Simulation summary

Ag3AsS4 (I-42m), Bi_S, 1 in 32 by DFT-LDA (remark: doubtful: the moment doesn't fit the electron count, so bands are partly filled on this k-mesh) → theoretical energy separation between the highest filled and lowest empty states 0.000 eV
ordered Ta1.5Nb0.5CN (P-6m2), neutral V_Nb, 32-atom cell by DFT (PBEsol) → mean density of states in a window of roughly ±0.4 eV centred on E_F 0.417 states/eV per atom
RbInBiH (R3m), Ge substituting for Bi, 1 in 8 by HSE06 hybrid DFT → substitution energy E_sub 1.3 eV
Ba2NiGe (R3m), neutral V_Ge, 28-atom cell, from the pure elements by HSE06 hybrid DFT (remark: doubtful: it includes the strain energy of another functional's geometry) → energy of formation 2.0 eV
ordered Sc0.625Al0.375N (P4mm), neutral O_i, 32-atom cell by r²SCAN+D3(BJ) → theoretical widest gap in the density of states around E_F 0.737 eV, theoretical energy separation between the highest filled and lowest empty states 0.737 eV
Pt2SSe3, neutral Pt vacancy (next to 2 S and 4 Se) in a sheet, 24-atom cell by TM → theoretical widest gap in the density of states around E_F 0.432 eV, theoretical energy separation between the highest filled and lowest empty states 0.432 eV
Ti4RhCo(110) surface (P4/mmm), 8.5 Å film by PBEsol+DMFT → theoretical band gap 0.0 eV
HfPtAl (P-62m) by r2SCAN meta-GGA → lattice parameter a 7.028 angstrom, c-axis length 3.666 angstrom, mass density 12.72 g/cm^3, mean nearest-neighbor separation 2.669 angstrom, shortest interatomic distance 2.563 angstrom
Mn5PtC2 (Immm) by HSE06 hybrid DFT → total magnetic moment per atom 2.4 Bohr magnetons per atom
HfCo5 (F-43m), Cu_Co (16-fold site), 1 in 20 by HSE06 hybrid DFT (remark: doubtful: the cells may be in different spin or electronic states, so their differences needn't come from the stated change) → mean density of states in a window of roughly ±0.4 eV centred on E_F 0.331 states/eV per atom, spin polarization around the Fermi energy 1.40 %, net spin magnetisation per cell 29.8 μB, maximum local spin moment 1.913 μB
MgLaZn2In (I-4m2) by DFT-LDA → mean density of states in a window of roughly ±0.4 eV centred on E_F 0.545 states/eV per atom
eldfellite (NaFeS2O8), Ru_Fe, 1 in 4 by r²SCAN+rVV10 (remark: not the ground state; doubtful: it includes the strain energy of another functional's geometry) → substitution energy E_sub 2.4 eV
LaIrZn, thin (11-20)-oriented layer, about 11 Å thick, with Co for the outermost Ir by N12 → vacuum work function 2.9 eV
Ca2PdPtAu2Al4 (Amm2) by HSE12s+SOC → mean density of states in a window of roughly ±0.4 eV centred on E_F 0.409 states/eV per atom, ΔH_mix relative to CaPtAuAl2 (I4mm) and CaPdAuAl2 (I4mm) -1.541 meV/atom
SrAuP (P-6m2) by DFT (PBEsol) → single-crystal elastic constant C13 35.75 GPa, single-crystal elastic constant C33 97.15 GPa, single-crystal elastic constant C44 32.62 GPa, Hill-averaged Poisson ratio 0.280, longitudinal wave velocity of the polycrystalline aggregate 4.005 km/s, aggregate shear-wave velocity V_S 2.216 km/s
CdS (R3m), Se substituting for S (site 3 of 3), 1 in 12 by HSE06 hybrid DFT → theoretical widest gap in the density of states around E_F 2.081 eV, theoretical energy separation between the highest filled and lowest empty states 2.081 eV; vs experiment: undoped CdS (P63mc): band gap = 2.4 eV (bulk)
Cd3Zn3SSe5 (P3m1), neutral V_Cd (site 3 of 3), 36-atom cell, from the pure elements by MACE-MPA-0 (machine-learned potential) → energy of formation 2.5 eV
VFe6Ga (P4/mmm), Cd_Ga, 1 in 4 by r2SCAN meta-GGA (remark: doubtful) → lattice parameter a 4.085 angstrom, c-axis length 5.917 angstrom, ⟨d_NN⟩ (dopant site, 8-fold coordination) 2.592 angstrom, atomic volume change ΔΩ/Ω_0 1.777 %
zinc-blende InAs (F-43m), Mn substituting for In, 6.25% Mn by r2SCAN meta-GGA → lattice parameter a 6.082 angstrom, ⟨d_NN⟩ (dopant site, 4-fold coordination) 2.507 angstrom, atomic volume change ΔΩ/Ω_0 -1.310 %
La4YSe5 (I4/m), (001) surface, 11.9 Å film by HSE06 hybrid DFT (remark: doubtful: it includes the strain energy of another functional's geometry) → surface energy σ 0.5 J/m^2
BeCd3TeSe3 (R3m) by r2SCAN meta-GGA → enthalpy of formation -0.7 eV/atom
BaMgF4(010) surface (Cmcm), 7.2 Å film by r²SCAN-L → theoretical band gap 7.0 eV; vs experiment: bulk BaMgF4 (Cmc21): optical gap = 9.5 eV (absorption onset from transmission and excitation spectra)
Ag12InSn3 (P4/mmm), neutral Sn_i, 32-atom cell by MS-PBEl → mean density of states in a window of roughly ±0.4 eV centred on E_F 0.312 states/eV per atom
InGa7N7As (Pm) by HSE06 hybrid DFT → mean density of states in a window of roughly ±0.4 eV centred on E_F 0.042 states/eV per atom